With PET-OMAD-S (machine-learned potential), we obtain for Sr4Bi3 (I-43d) (+3.6% shear strain between [110] and [001]) a strain energy of 1.624 meV atom⁻¹ and a τ_shear of 0.409 GPa.

With PET-MAD-S 1.6 (machine-learned potential), we obtain for IrNi3Si8 (R-3m) (-2.4% biaxial strain in the (0001) plane) a strain energy of 14.51 meV atom⁻¹ and an avg. in-plane stress (+ = tension) of -7.326 GPa.

Calculations on tetragonal SiS2 (-4.5% uniaxial strain along [100]) with DFT (PBE) yield an atomic volume of 22.3 Å³/atom. Experiment gives unstrained SiS2 (I-42d) a volume of 21.34 Å³/atom (diffraction).

With PET-MAD-S 1.6 (machine-learned potential), we obtain for trigonal ordered Cd0.25Hg0.25Zn0.5S (P3m1) an atomic volume of 22.5 Å³/atom.

Calculations on berlinite-type GaPO4 (-2.4% biaxial strain in the (0001) plane) with SevenNet-0 (machine-learned potential) yield an atomic volume of 13.2 Å³/atom. Experimentally, unstrained GaPO4 (P3121) has a volume of 12.74 Å³/atom (293 K, diffraction).

With DFT (PBEsol), we obtain for orthorhombic NbTaO5 (Cmcm) an electron effective mass of 0.39 m₀.

Calculations on orthorhombic MnCdKF6 (Imma) with PBE+U yield a magnetization M of 0.00 μB/atom.

With PBE0, we obtain for rock-salt GeTe a calculated bandgap energy of 1.09 eV. Measurements on GeTe (R3m) find an optical gap of 0.5 eV.

With DFT (PBE), we obtain for Pb2TiSnO6 (Pmm2) (+0.5% uniaxial strain along [100]) a maximum distance from Pb to its first-shell neighbors of 2.899 Å and a mean transverse strain ε_trans of -0.312 %.

With DFT-LDA, we obtain for wurtzite AlN (P63mc) an atomic volume of 10.1 Å³/atom. As measured, it has a volume of 10.43 Å³/atom (diffraction).

Calculations on monoclinic Ni2PAsSe6 (Cm) (-2.4% biaxial strain in the (001) plane) with rev-vdW-DF2 yield a maximum distance from P to its first-shell neighbors of 2.487 Å and an ε_zz (z normal to the (001) plane) of 1.709 %.

Calculations on hexagonal ordered Ba0.5Sr0.5ZrS3 (P-6m2) with MACE-MPA-0 (machine-learned potential) yield a ΔH_f of -1.69 eV per atom.

Calculations on HgZn2STe2 (P3m1) with r2SCAN meta-GGA yield an atomic volume of 27.5 Å³/atom.

With PET-OMAD-S (machine-learned potential), we obtain for tetragonal InKS2 (I-42d) an atomic volume of 28.4 Å³/atom. When InKS2 (C2/c) is measured, the volume is 27.91 Å³/atom (diffraction).

With DFT-LDA, we obtain for monoclinic Sc2GeSiO7 (Cm) (remark: doubtful: it includes the strain energy of another functional's geometry) a ΔH_f of -3.18 eV per atom.

Calculations on rhombohedral CoIr (R-3m) (+0.8% uniaxial strain along [11-20]) with AM05 (remark: not the ground state) yield an atomic volume of 12.4 Å³/atom.

Calculations on GeSiN2O (Cm) (-2.4% uniaxial strain along [001]) with PET-OMAD-S (machine-learned potential) yield an atomic volume of 12.6 Å³/atom.

Calculations on willemite-II Si3N4 (I-43d) with DFT (PBE) yield a lowest zone-centre optic mode frequency (negative when imaginary) of 277.0 cm^-1.

With DFT (PBEsol), we obtain for tetragonal Li4Fe4As3Bi (P4mm) (spins alternating (100) planes) a magnetization M of 0.00 μB/atom.

With MACE-MPA-0 (machine-learned potential), we obtain for trigonal Ti2Si3C5 (P3m1) (at 8 GPa) an atomic volume of 11.1 Å³/atom.

Calculations on tetragonal NiPtCo2Fe2 (P4mm) (+3.6% biaxial strain in the (001) plane, other dimensions held) with DFT (PBEsol) yield a largest single-site spin moment (m_max) of 2.869 μ_B.

Calculations on rhombohedral Ta2Nb3V2C7 (R3m) with PET-OMat-S (machine-learned potential) yield an atomic volume of 10.7 Å³/atom.

With DFT (PBE), we obtain for Cd4SSeTe2 (Pm) a polycrystalline shear modulus in the Voigt-Reuss-Hill approximation of 14.21 GPa and an aggregate Young's modulus Y (VRH) of 38.21 GPa.

With DFT (PBE), we obtain for tetragonal ordered Cd0.5Zn0.5O (P-4m2) (-1% biaxial strain in the (100) plane) a strain energy of 1.566 meV atom⁻¹ and an avg. in-plane stress (+ = tension) of -1.577 GPa.

With HSE06 hybrid DFT, we obtain for monoclinic Zn2SbAsO7 (C2/m) a calculated direct band gap of 3.551 eV.

With PET-MAD-S 1.6 (machine-learned potential), we obtain for tetragonal CdPd2La2 (P4/mbm) (remark: without LO-TO splitting) a highest Γ-point phonon frequency of 128 cm^-1.

With rev-vdW-DF2, we obtain for orthorhombic FeRuBi2O6 (Pmm2) (-0.5% biaxial strain in the (100) plane) (remark: doubtful) an a-axis length of 3.823 Å, a unit cell dimension b of 7.542 Å, a c of 4.608 Å, a ρ_calc of 8.386 g cm⁻³, an average nearest-neighbour interatomic distance of 1.999 Å and a shortest center-to-vertex distance in the O coordination polyhedron of 1.841 Å.

Calculations on orthorhombic CoFeB2 (Pmn2_1) with DFT (PBE) yield a maximum distance from B to its first-shell neighbors of 1.810 Å.

Calculations on orthorhombic Hf2MgO5 (Cmcm) with MACE-MPA-0 (machine-learned potential) (remark: without LO-TO splitting) yield a highest Γ-point phonon frequency of 682 cm^-1.

Calculations on orthorhombic Pd2Si (Pnnm) with DFT (PBEsol) yield a calculated bandgap energy of 0.00 eV. As measured, Pd2Si (P-62m) has a band gap of 0 eV (a metal, no gap).

With r2SCAN meta-GGA, we obtain for rhombohedral AlBiO3 (R3m) a ΔH_f of -2.31 eV per atom.

With GFN1-xTB (tight binding), we obtain for orthorhombic Al3In3P5As (Pmm2) a bulk modulus of 68 GPa.